We ran PET-OMat-S (machine-learned potential) on tetragonal ordered Ta$_{0.5}$Nb$_{0.5}$S$_4$ (P422, No. 89) (remark: without LO-TO splitting) and found that its highest phonon wavenumber at q = 0 (without LO–TO splitting) is 386 cm-1.

When orthorhombic Sc$_3$Mn$_2$PtGe$_3$ (Amm2, No. 38) (FM spin arrangement) is calculated with vdW-DF2, the cell volume per atom is 17.8 Å3/atom.

When monoclinic trizinc diantimonide (C2/m, No. 12) (+1.2% (010) biaxial strain) is calculated with r²SCAN, the longest center-to-vertex distance in the Sb coordination polyhedron is 3.526 Å and the ε$_⊥$ (normal to the (010) plane) is -0.573 %.

When tetragonal CsBe$_4$As$_3$ (P4/mmm, No. 123) is calculated with PBEsol, the calculated bandgap is 0.41 eV.

When B6NP5 (Pmm2) (+3% biaxial strain in the (001) plane) is calculated with TASK, the m$_h$* (harmonic average over directions) is 0.262 mₑ and the optical transition energy (median) is 6.904 eV.

We ran PBEsol on tetragonal SiPd$_2$ (I4/mmm, No. 139) (+2.25% shear deformation between [100] and [001]) (remark: doubtful) and found that its Fermi-surface average of v$_F$ is 7.891 10⁵ m/s.

We ran PBEsol on monoclinic Zn$_6$SSe$_2$Te$_3$ (Pm, No. 6) and found that its m$_e$* is 0.10 mₑ.

When C10H8I2N2Pt (C2/c) (at 0.5 GPa) is calculated with DD-r²SCANH, the calculated bandgap is 3.42 eV.

We ran r²SCAN on tetragonal Sn$_2$TiO$_4$ (P4$_2$/mbc, No. 135) (+3% (001) biaxial strain) and found that its cell volume per atom is 16.2 Å3/atom.

When orthorhombic ordered ZrFe$_4$Si$_{0.5}$Ge$_{1.5}$ (Amm2, No. 38) (FM spin arrangement) is calculated with LDA, the density of states within about 0.4 eV of the Fermi energy is 1.117 states/eV per atom, the spin polarisation of the electronic states near the Fermi level is -1.55 % and the maximum local spin moment is 1.468 μB.

We ran PBEsol on SrCu4Sn2 (I4/mcm) and found that its lattice parameter a is 8.089 Å, its unit-cell edge length c is 7.728 Å, its theoretical density is 7.609 g/cc and its average nearest-neighbor distance is 2.639 Å. Measurements on it find a = 8.176, c = 7.799 Å (single crystal, diffraction).

When trigonal In$_2$Al$_4$As$_5$Sb (P3m1, No. 156) is calculated with r²SCAN, the theoretical density is 4.484 g/cc, the average nearest-neighbor distance is 2.505 Å, the lattice parameter a is 4.173 Å, the unit-cell edge length c is 20.48 Å and the mean As-site bond distance (CN = 4) is 2.538 Å.